According to r2SCAN meta-GGA, Al3BN2P2 [P-4m2] (at 4 GPa) (remark: without LO-TO splitting) has a highest optical phonon frequency at Γ of 747 1/cm.
According to PET-MAD-S 1.6 (machine-learned potential), Cu2HgGeTe2SSe [Cm] (remark: without LO-TO splitting) has a highest optical phonon frequency at Γ of 301 1/cm.
At the DFT (PBEsol) level, Au2 Ba1 [P6/mmm] (remark: without LO-TO splitting) shows a highest optical phonon frequency at Γ of 114 1/cm.
According to HISS, Al5 Ir1 [Pmmm] (remark: without LO-TO splitting) has a highest optical phonon frequency at Γ of 414 1/cm.
At the DFT (PBEsol) level, CaNb2Ir2 [I4/mmm] (remark: without LO-TO splitting) shows a highest optical phonon frequency at Γ of 257 1/cm.
According to r2SCAN+rVV10, ZrS2 [R-3m] (remark: without LO-TO splitting) has a highest optical phonon frequency at Γ of 326 1/cm. In the lab, ZrS2 (1T trigonal, P-3m1) shows a highest zone-centre phonon of 334 cm⁻¹ (300 K, micro-Raman spectroscopy).
According to DFT (PBEsol), Ca3LaFe4C4 [I4mm] (remark: without LO-TO splitting) has a highest optical phonon frequency at Γ of 628 1/cm.
At the r2SCAN+D3(BJ) level, Ti2HgCl4 [C2/m] (at 2 GPa) (remark: without LO-TO splitting) shows a highest optical phonon frequency at Γ of 407 1/cm.
At the r2SCAN meta-GGA level, Mg2 S1 Se1 [R-3m] ((0001) in-plane biaxial strain of +0.5%) (remark: without LO-TO splitting) shows a highest optical phonon frequency at Γ of 348 1/cm.
At the r2SCAN+D3(BJ)-ATM level, Al1 In1 O6 W1 [P-31c] ((0001) in-plane biaxial strain of +3%) (remark: without LO-TO splitting) shows a highest optical phonon frequency at Γ of 802 1/cm.
According to r2SCAN meta-GGA, Ag1 Pd1 Rh1 Zn1 [F-43m] (remark: without LO-TO splitting) has a highest optical phonon frequency at Γ of 202 1/cm.
According to r2SCAN meta-GGA, Ca4 Mg1 Pd4 Zn1 [C2/m] (remark: without LO-TO splitting) has a highest optical phonon frequency at Γ of 291 1/cm.
At the PET-OMat-S (machine-learned potential) level, Ge2 Pb2 Si1 [Cm] (remark: without LO-TO splitting) shows a highest optical phonon frequency at Γ of 338 1/cm.
At the rVV10 level, CuC2NH2Br [P-1] ((010)-plane biaxial strain: +2.4%, cell clamped out of plane) (remark: without LO-TO splitting) shows a highest optical phonon frequency at Γ of 3105 1/cm.
According to HSE06 hybrid DFT, Br2 Cl1 Cs1 In2 [I4/mmm] (remark: without LO-TO splitting) has a highest optical phonon frequency at Γ of 118 1/cm.
According to DFT (PBEsol), As2 Mg4 P1 Rb1 [P4/mmm] (remark: without LO-TO splitting) has a highest optical phonon frequency at Γ of 319 1/cm.